DFT results

When triclinic Pb$_5$Bi$_4$Sn$_2$Te$_{13}$ [P-1, #2] is calculated with DFT (r2SCAN), the shear modulus G is 20 GPa and the Young's modulus E is 48 GPa.
When cubic AgPbBi$_3$Te$_3$ [Pm-3m, #221] is calculated with r²SCAN+rVV10, the shear modulus G is 23 GPa and the Young's modulus E is 61 GPa.
When rhombohedral CaMn(CO$_3$)$_2$ [R-3, #148] is calculated with r²SCAN+U, the shear modulus G is 39 GPa and the Young's modulus E is 103 GPa.
When monoclinic Na$_2$CaTi$_3$W$_3$FeCo$_5$As$_9$ [Cm, #8] is calculated with DFT (r2SCAN), the shear modulus G is 55 GPa and the Young's modulus E is 139 GPa.
We ran r²SCAN+rVV10 on monoclinic Nb$_2$SiTe$_4$ [P2$_1$/c, #14] and found that its shear modulus G is 25 GPa and its Young's modulus E is 63 GPa.
We ran DFT (r2SCAN) on rhombohedral La$_4$Tl$_3$ [R-3, #148] and found that its shear modulus G is 11 GPa and its Young's modulus E is 30 GPa.
When monoclinic Ti$_2$Ta$_2$N$_5$ [C2/m, #12] is calculated with DFT (r2SCAN), the shear modulus G is 179 GPa and the Young's modulus E is 441 GPa.
Experiment gives ScAl3 (Pm-3m) a shear modulus of 68 GPa and a Young's modulus of 166 GPa (295 K). When L12 scandium trialuminide [Pm-3m, #221] is calculated with DFT (r2SCAN), the shear modulus G is 80 GPa and the Young's modulus E is 188 GPa.
Experiment gives Mg3Bi2 (P-3m1) a shear modulus of 13.4 GPa (resonant ultrasound spectroscopy) and a Young's modulus of 36 GPa (by resonant ultrasound spectroscopy). When α-Mg3Bi2 [P-3m1] is calculated with r²SCAN+rVV10, the shear modulus G is 18 GPa and the Young's modulus E is 48 GPa.
When cubic VFe$_2$Co [F-43m, #216] is calculated with DFT (r2SCAN), the shear modulus G is 108 GPa and the Young's modulus E is 270 GPa.
We ran r²SCAN+U on monoclinic Zn$_2$FeF$_6$ [C2/m, #12] and found that its shear modulus G is 21 GPa and its Young's modulus E is 57 GPa.
When rhombohedral TlGaF$_6$ [R-3, #148] is calculated with DFT (r2SCAN), the shear modulus G is 26 GPa and the Young's modulus E is 61 GPa.
When cubic tungsten dioxide [Fm-3m, #225] is calculated with r²SCAN+U, the shear modulus G is 189 GPa and the Young's modulus E is 471 GPa.
When orthorhombic CdZnSb$_2$ [Pca2$_1$, #29] is calculated with DFT (r2SCAN), the shear modulus G is 27 GPa and the Young's modulus E is 69 GPa.
When orthorhombic Mo$_5$Si$_2$As [Fmmm, #69] is calculated with DFT (r2SCAN), the shear modulus G is 102 GPa and the Young's modulus E is 268 GPa.
When orthorhombic BeB$_2$O$_4$ [Pmn2$_1$, #31] is calculated with DFT (r2SCAN), the shear modulus G is 156 GPa and the Young's modulus E is 377 GPa.
We ran DFT (r2SCAN) on orthorhombic RuIr$_3$BeSi$_2$ [Pnma, #62] and found that its shear modulus G is 125 GPa and its Young's modulus E is 325 GPa.
When sulvanite (Cu$_3$VS$_4$) is calculated with r²SCAN+rVV10, the shear modulus G is 29 GPa and the Young's modulus E is 72 GPa.
When Ca2Pb [Pnma] is calculated with DFT (r2SCAN), the shear modulus G is 18 GPa and the Young's modulus E is 46 GPa.
We ran r²SCAN+rVV10 on hexagonal magnesium telluride [P6$_3$/mmc, #194] and found that its shear modulus G is 30 GPa and its Young's modulus E is 75 GPa.
When triclinic CuV$_3$O$_8$ [P-1, #2] is calculated with DFT-PBEsol, the shear modulus G is 28 GPa and the Young's modulus E is 74 GPa.
When hexagonal Zr$_4$BeB$_7$ [P-6m2, #187] is calculated with DFT (r2SCAN), the shear modulus G is 224 GPa and the Young's modulus E is 505 GPa.
When NaBa4Be2Zr2B6O18ICl2 [P42nm] is calculated with DFT (r2SCAN), the shear modulus G is 27 GPa and the Young's modulus E is 69 GPa.
When trigonal CaGeSi$_4$ [P-3m1, #164] is calculated with DFT (r2SCAN), the shear modulus G is 52 GPa and the Young's modulus E is 126 GPa.
When hexagonal LiSrAsO$_4$ [P6$_3$, #173] is calculated with DFT (r2SCAN), the shear modulus G is 39 GPa and the Young's modulus E is 98 GPa.
When rhombohedral SrCaSn$_2$O$_6$ [R3, #146] is calculated with DFT (r2SCAN), the shear modulus G is 55 GPa and the Young's modulus E is 145 GPa.
We ran r²SCAN+D4 on rhombohedral LiAgSe [R-3m, #166] and found that its shear modulus G is 14 GPa and its Young's modulus E is 38 GPa.
When AlSb7O19 [C2] is calculated with DFT (r2SCAN), the shear modulus G is 90 GPa and the Young's modulus E is 229 GPa.
When monoclinic ZnCo$_2$Se$_4$ [C2/m, #12] is calculated with r²SCAN+rVV10, the shear modulus G is 31 GPa and the Young's modulus E is 83 GPa.
We ran DFT (r2SCAN) on RuGa2Al [P42/mnm] and found that its shear modulus G is 71 GPa and its Young's modulus E is 178 GPa.
We ran r²SCAN+rVV10 on InGa3Sb4 [P-43m] and found that its shear modulus G is 30 GPa and its Young's modulus E is 77 GPa.
When Lu2Cu2O5 [Pna21] is calculated with r²SCAN+U, the shear modulus G is 60 GPa and the Young's modulus E is 158 GPa.